Compound & Symmetry & System & Functional & Remark & Result & lab value \\
\hline
Sr$_{4}$BiTe$_{3}$ & Pm$\bar{3}$m & point defect S$_\text{Te}$, sublattice concentration 1/12 & PBEsol & - & electronic density of states near the Fermi level (within about 0.4 eV) 0.463 states/eV per atom & - \\
La$_{3}$IrPt & C2/m & - & rev-vdW-DF2 & - & electronic density of states near the Fermi level (within about 0.4 eV) 0.726 states/eV per atom & - \\
Cu2ZrS3 & C2/m & - & PET-OMAD-S (machine-learned potential) & - & E$_{form}$ -0.9 eV/atom & - \\
CsPbCl$_{2}$Br & P4/mbm & - & MACE-MPA-0 (machine-learned potential) & without LO-TO splitting & highest Γ-point phonon frequency 264 cm^-1 & - \\
Bi4O4TeS & Cmmm & - & MACE-MPA-0 (machine-learned potential) & - & bulk modulus B 88 GPa & - \\
orthorhombic SrCuO$_{2}$ & - & point defect Zr$_\text{Cu}$, sublattice concentration 1/8 & HSE06 & doubtful: the cells may differ in a second way, such as a distortion that only some of them made, so their differences needn't come from the stated change & electronic density of states near the Fermi level (within about 0.4 eV) 0.120 states/eV per atom & - \\
V$_{4}$MnAl & P4/mmm & - & LDA & - & electronic density of states near the Fermi level (within about 0.4 eV) 1.179 states/eV per atom & - \\
RbKNaSb & F-43m & - & HSE06 & - & a-axis length 8.228 Å; ρ 3.212 g/cm3; average distance from each atom to its closest neighbor 3.563 Å; shortest interatomic distance 3.563 Å & - \\
ZrSe2 & P63/mmc & I substituting for Se (site 2 of 2), 1 in 24 & rVV10 & - & electronic density of states near the Fermi level (within about 0.4 eV) 0.381 states/eV per atom & - \\
CePt4B & P6/mmm & neutral Ce vacancy (6-fold site), 36-atom cell, from the pure elements & PBEsol & - & defect formation enthalpy ΔH$_{f}$ 5.4 eV & - \\
Hf5Mn4Ga & P4/mmm & - & HSE06 & doubtful: it includes the strain energy of another functional's geometry & E$_{form}$ 0.2 eV/atom & - \\
Ag5Al2 & R-3m & (10-11) surface, 5.0 Å film & EAM (force field) & doubtful: the cells may differ in a second way, such as a distortion that only some of them made, so their differences needn't come from the stated change & specific surface energy 1.1 J/m2 & - \\
K$_{3}$TaSeTe$_{3}$ & R3m & point defect Te$_\text{Ta}^{0}$, 32-atom host supercell & HSE06 & - & average displacement of first-nearest-neighbor atoms away from the defect site 0.205 Å; largest displacement of a host atom 0.246 Å & - \\
TaNb$_{3}$C$_{2}$(100) surface & Pmn2$_{1}$ & 6.1 Å thin film & HSE06 & - & electronic density of states near the Fermi level (within about 0.2 eV) 0.516 states/eV per atom & - \\
platinum ditelluride (PtTe$_{2}$) & P6$_{3}$mc & - & HSE06+D3(BJ) & - & theoretical bandgap 0.0 eV & PtTe2 (layered 1T, P-3m1): band gap 0.5 eV (monolayer, scanning tunneling spectroscopy) \\
Al$_{8}$Si(101) surface & I4/mmm & 14.4 Å thin film & PET-OMat-S (machine-learned potential) & - & specific surface energy 0.9 J/m2 & - \\
Zr$_{3}$C$_{2}$Si & P6$_{3}$/mmc & point defect Ge$_\text{Si}$, sublattice concentration 1/8 & PBEsol & - & electronic density of states near the Fermi level (within about 0.4 eV) 0.283 states/eV per atom & - \\
IrIn2BiO8 & Cmmm & (010) surface, 6.9 Å film & r2SCAN & not the ground state & specific surface energy 0.6 J/m2 & - \\
Mg$_{2}$SnSiP$_{4}$(100) surface & I$\bar{4}$ & 5.8 Å thin film & N12-SX & - & electron affinity 3.5 eV & - \\
Ba$_{7}$ZrCa$_{4}$Au$_{4}$ & Cm & middle pair & PBEsol & doubtful: the reference from which the result counts may be unsound & defect pairing energy (negative when pairing is favourable) 0.062 eV & - \\
Ba$_{2}$SrCaTe$_{4}$ & P2/m & point defect As$_\text{Te}$ (next to 3 Ba, 2 Ca and 1 Sr), As doping level: 4.17% & vdW-DF2 & - & total spin moment m$_{s}$ of the cell 0.997 μB; maximum site-projected spin moment 0.587 μB & - \\
Ca$_{2}$PbI$_{6}$ & P$\bar{3}$1m & 2D sheet, 1L & HSE06+D3 & - & ionization potential 7.1 eV & - \\
Ti7CuAl6 & P2/m & Zr substituting for Ti (site 2 of 4), 1 in 14 & r2SCAN & - & a-axis length 6.901 Å; length of lattice vector b 2.839 Å; lattice constant c 11.62 Å; mean distance between the dopant and its 12 nearest neighbours 2.878 Å; ΔV$_{atom}$/V$_{atom}$ 1.501 % & - \\
NbRhP & Pnma & point defect Nb$_\text{Rh}^{0}$, 24-atom host supercell & HISS & - & electronic density of states near the Fermi level (within about 0.4 eV) 0.365 states/eV per atom & - \\
In$_{3}$PAs$_{2}$(10$\bar{1}$0) surface & P$\bar{3}$m1 & 13.7 Å thin film & HISS & - & electronic density of states near the Fermi level (within about 0.2 eV) 0.352 states/eV per atom & - \\
Fe13Co2Ir & P4/mmm & - & HSE06 & - & theoretical bandgap 0.0 eV & - \\
SrPdIn$_{4}$ & P2$_{1}$/m & - & SG4 & - & electronic density of states near the Fermi level (within about 0.4 eV) 0.403 states/eV per atom & - \\
CsAuSe$_{3}$(010) surface & C2/c & 13.1 Å thin film & PBEsol & - & specific surface energy 0.2 J/m2 & - \\
BaIrSbO$_{6}$(11$\bar{2}$0) surface & P312 & 5.3 Å thin film & BLYP & - & ionization potential 4.9 eV & - \\
LiOsF$_{6}$ & R$\bar{3}$ & - & PBEsol & - & mean atomic volume 14 Å^3/atom & - \\
CaBi$_{2}$O$_{4}$(010) surface & C2/m & 8.8 Å thin film & r2SCAN+D3(BJ)-ATM & - & ionization potential 5.0 eV & - \\
Co3Si & I4/mcm & (101) surface, 8.0 Å film & SevenNet-0 (machine-learned potential) & doubtful & specific surface energy 1.5 J/m2 & - \\